LDA run on galena (lead sulfide), under biaxial strain of +1% in the (111) plane (remark: without LO-TO splitting) finished: highest Γ-point phonon frequency = 82 cm⁻¹; vs experimental value: unstrained PbS (Fm-3m): highest zone-centre phonon 65 cm⁻¹ (at 300 K)
HSE12s+SOC run on CaHfGa (P4/nmm) finished: V/N = 26 Å^3/atom
TM run on LiAsCO (Cmcm) finished: hole effective mass mh* harmonically averaged over directions = 0.726 m₀
PBEsol run on CuAu-ordered CuInS2 (P-4m2) finished: enthalpy of formation = -0.5 eV per atom; vs experimental value: CuInS2 (I-42d): formation enthalpy -222 kJ/mol (give or take 0.034, from 902 to 1,110 K, by Knudsen-cell mass spectrometry)
HSE06 run on Y2O3 (yttrium oxide) (Pbcn), at 15 GPa finished: calculated energy gap = 6.1 eV; vs experimental value: Y2O3 (cubic, Ia-3) at ambient pressure: band gap 5.6 eV
PBEsol run on KGaS2 (I4/mcm) finished: V/N = 23 Å^3/atom
r²SCAN run on Li2NaTaS4 (P-42m), under biaxial strain of +3% in the (001) plane finished: static εr = 4
HSE06 run on BaKAuF6 (C2), same cell size and shape as BaAgAuF6 (remark: doubtful: this method may have relaxed the cell to another structure than the given one) finished: calculated energy gap = 3.6 eV